Simulation summary

crystal  space group  case  functional  remark  formation energy [eV per atom]  observed
monoclinic In₄Au₅Ni  C2/m  -  r2SCAN  -  -0.20  -
monoclinic Ag₅Pt₂  C2/m  -  MACE-MPA-0 (machine-learned potential)  -  0.01  -
Nb2Mo3Si10  Fmmm  -  r2SCAN+SOC  -  -0.44  -
Sc4AsTeSe3  Cm  -  PBEsol  -  -1.50  -
Zn4Sb3PI4  Cm  -  rev-vdW-DF2  -  -0.44  -
Ca2BiAsO6  Cmc21  -  r2SCAN+D4  doubtful: it includes the strain energy of another functional's geometry  -2.37  -
CaPb4Te4Se  I4/m  -  SG4  doubtful: it includes the strain energy of another functional's geometry  -0.62  -
orthorhombic NiCo₃  Pmmn  -  rev-vdW-DF2  doubtful: it includes the strain energy of another functional's geometry  -0.02  -
BeGeAs2  I-42d  -  HSE06  -  -0.27  -
rhombohedral NbInO₃  R3̄  2D sheet, 1 layer  rVV10  -  -2.23  -
Rb2TcBr2I4  C2/m  -  MACE-MPA-0 (machine-learned potential)  -  -1.02  -
Ti4AlN3  P63/mmc  -  SCAN+rVV10  -  -1.73  -
rhombohedral Pt₂RbKF₁₂  R3̄m  -  r2SCAN  -  -1.90  -
tetragonal Mo₂W₄Nb₅Ta  I4mm  -  BLYP  doubtful: it includes the strain energy of another functional's geometry  -0.05  -
SnSe  P21/m  -  LDA  -  -0.37  SnSe (Pnma): formation enthalpy -89.96 kJ/mol
ScZr5Zn4  P4/mmm  -  HSE06  doubtful: it includes the strain energy of another functional's geometry  -0.21  -
rhombohedral BiI3  R-3  -  rVV10  -  -0.84  formation enthalpy -150.6 kJ/mol (298.15 K, quoted from Cubicciotti)
monoclinic InCo₂Y₂  C2/c  -  r2SCAN  -  -0.26  -
rhombohedral V₂NbC₂  R3̄m  -  r2SCAN  -  -0.62  -
monoclinic LuY₃LaP₅  Cm  -  HSE06  doubtful: it includes the strain energy of another functional's geometry  -1.80  -
monoclinic BiIrSb  P2₁/c  -  vdW-DF-cx  doubtful: it includes the strain energy of another functional's geometry  -0.08  -
orthorhombic BiCu  Pmma  -  HSE06+D3(BJ)  doubtful: it includes the strain energy of another functional's geometry  0.02  -
monoclinic PtTaSe₂Te₂  Pm  -  PET-OMat-S (machine-learned potential)  doubtful: it includes the strain energy of another functional's geometry  -0.43  -
monoclinic Zr₃Pb₂O₈  C2/m  -  MACE-MPA-0 (machine-learned potential)  -  -2.78  -
CsK3Au4  Im-3m  -  AM05  -  -0.12  -
monoclinic Mo₃Ti  P2₁/m  -  PBEsol  -  -0.15  -
orthorhombic ordered Sn₀.₅Ge₀.₂₅Si₀.₂₅  Ama2  -  PBEsol  -  0.13  -
rhombohedral GaFe  R3̄m  -  PET-OMat-S (machine-learned potential)  -  -0.14  -
tetragonal VTi₂Si₂  P4/mbm  -  vdW-DF2  doubtful: it includes the strain energy of another functional's geometry  -0.43  -
orthorhombic NiPdTe  Pnma  -  HSE06  doubtful: it includes the strain energy of another functional's geometry  -0.39  -
tetragonal NiPO₄ (nickel(III) phosphate)  I4₁md  -  PBEsol  -  -1.46  -
Mg2Hg8SeS7Te2  C2  -  SevenNet-0+D3(BJ) (machine-learned potential)  -  -0.42  -